Simulation summary

According to PET-MAD-S 1.6+D3(BJ) (machine-learned potential), Mg2ZnO3 [C2/m, No. 12] (-3% (001) biaxial strain) has an energy relative to the unstrained cell of 20.40 meV/atom and a mean in-plane stress, positive in tension of -12.32 GPa.
According to DFT (LDA), ScIn3O6 [R3, No. 146] (-1% uniaxial strain parallel to [11-20]) has a mean electron mass of 0.28 m_e.
According to DFT-PBEsol, HfWTi2O8 [Cmm2, No. 35] has an energy of formation of -2.92 eV/atom.
At the GFN1-xTB (tight binding) level, Y3Si6N11 [P4bm] (at 1.5 GPa) shows a volume of 12.6 Å³/atom.
According to DFT-PBE, LuAuSn [F-43m] (at 3 GPa) has a volume of 23.8 Å³/atom. Measurements on LuAuSn (F-43m) at ambient pressure find a volume of 23.58 Å³/atom (diffraction).
At the PET-OMAD-S (machine-learned potential) level, GaAlN2 [P3m1] (-1.5% biaxial strain in the (0001) plane) shows a volume of 10.7 Å³/atom.
According to DFT-PBE, TaNbC2 [R-3m, No. 166] (-3% (0001) biaxial strain) has a lowest optical phonon at the zone centre (negative if imaginary) of 101.8 cm⁻¹.
At the DFT-PBE level, MnCoNi6 [P4/mmm] (+3% biaxial strain in the (001) plane) shows a density of states within about 0.2 eV of the Fermi level of 1.195 states/eV per atom, a spin polarisation near the Fermi level of -67.58 %, a largest spin moment on one atom of 3.361 μB, an energy relative to the unstrained cell of 14.23 meV/atom and a mean in-plane stress, positive in tension of 6.290 GPa.
According to MACE-MPA-0+D3(BJ) (machine-learned potential), MgZnCl4 [C2/m] (+1.6% biaxial strain in the (100) plane, other dimensions held) has an energy relative to the unstrained cell of 3.413 meV/atom and a mean in-plane stress, positive in tension of 1.536 GPa.
At the DFT-PBEsol level, MgCdZn2O4 [P3m1, No. 156] (-2% uniaxial strain parallel to [1-100]) shows a mean transverse strain of 0.709 %.
At the DFT-PBEsol level, NiNbSi2 [Pmmm, No. 47] shows a volume of 13.2 Å³/atom.
At the PET-OMAD-S (machine-learned potential) level, CuIn2 [Amm2, No. 38] shows a volume of 21.4 Å³/atom.
According to DFT-HSE06, CuBiBr2I2 [P2/m, No. 10] (under 1.5 GPa) has a computed smallest direct gap of 1.400 eV.
At the PBE+U level, Li2MnNiF7 [Imma, No. 74] shows a volume of 11.9 Å³/atom.
According to DFT-PBE, LaBrCl2 [Pm] (+1.5% uniaxial strain along [100]) has an energy relative to the unstrained cell of 0.568 meV/atom and a uniaxial stress, positive in tension of 0.411 GPa.
According to MS2, SiGe2N4 [P21/m] (+6.75% shear strain between [001] and [010]) has a mean electron mass of 0.31 m_e.
At the MACE-MPA-0 (machine-learned potential) level, ZrHf2C2N [P3m1, No. 156] shows a shear modulus (Hill average) of 186.6 GPa, a Young's modulus (Hill average) of 455.5 GPa, an elastic constant C11 of 524.9 GPa, an elastic constant C12 of 152.0 GPa, an elastic constant C13 of 150.0 GPa and an elastic constant C33 of 492.0 GPa.
At the DFT-PBEsol level, lanthanum lutetium oxide (LaLuO3) [Pnma, No. 62] (+2% uniaxial strain parallel to [001]) shows a lattice constant a of 5.940 Å, a lattice constant b of 8.272 Å, a lattice constant c of 5.899 Å, a density of 8.293 g/cm³, a mean distance to the nearest neighbour of 2.237 Å and a shortest distance from Lu to its first shell of neighbours of 2.201 Å.
At the DFT-r2SCAN level, Fe2PtNi [P2/m, No. 10] (remark: doubtful: it includes the strain energy of another functional's geometry) shows an energy of formation of -0.12 eV/atom.
According to DFT (LDA), VSn2S6 [P-3m1, No. 164] (under 1 GPa) (remark: doubtful: the average over energy may be far from the value at the Fermi level itself, and can even change the other way) has a density of states within about 0.2 eV of the Fermi level of 0.299 states/eV per atom.
According to DFT-PBE, SnHf3O8 [C2/m] (on the lattice of SnGe3O8) (remark: doubtful: the cells may differ in a second way, such as a distortion that only some of them made, so their differences needn't come from the stated change) has a mean electron mass of 0.56 m_e.
At the DFT (LDA) level, TiMoN2 [P-6m2, No. 187] (-0.8% (0001) biaxial strain) shows a density of states within about 0.2 eV of the Fermi level of 0.350 states/eV per atom, a mean Fermi velocity of 2.150 10⁵ m/s, an energy relative to the unstrained cell of 3.011 meV/atom and a mean in-plane stress, positive in tension of -6.644 GPa.
According to DFT-r2SCAN, Ba2MnF6 [Cmce] has a largest spin moment on one atom of 4.600 μB.
According to DFT-PBEsol, CoRh4Al5 [P4/m, No. 83] (under 20 GPa) has a density of states within about 0.2 eV of the Fermi level of 0.255 states/eV per atom.
According to mBJ, NaY2FeO6 [R-3] has a net moment of 0.30 μB/atom.
According to DFT-PBEsol, Ga2AlSb3 [C2221, No. 20] has a volume of 28.8 Å³/atom.
At the DFT-PBE level, TiOS [F-43m, No. 216] shows an energy of formation of -1.36 eV/atom.
According to optB88-vdW, Al2Ge2O5 [P-3m1, No. 164] (remark: doubtful: the gap is so narrow that the bands may be crossed or inverted) has a computed band gap of 0.12 eV.
At the DFT-PBE level, tetragonal lanthanum niobate (+2% (001) biaxial strain) shows a strain normal to the (001) plane of -1.708 %.
At the DFT-PBEsol level, HfMoN2 [P4/mmm, No. 123] (with the lattice vectors of HfZrN2) shows a density of states within about 0.2 eV of the Fermi level of 0.722 states/eV per atom and a mean Fermi velocity of 4.552 10⁵ m/s.
At the DFT-r2SCAN level, zinc-blende HgSe [F-43m] (+2.4% biaxial strain in the (111) plane) (remark: without LO-TO splitting) shows a top optical phonon of 111 cm-1. Experimentally, unstrained HgSe (F-43m) has a highest zone-centre phonon of 133 cm⁻¹ (90 K, Raman scattering).
According to HSE06@PBE, rock-salt lithium fluoride (+1.6% [001] uniaxial strain, lateral dimensions fixed) has a computed smallest direct gap of 11.29 eV. Measurements on unstrained LiF (Fm-3m) find a band gap of 13.6 eV (direct).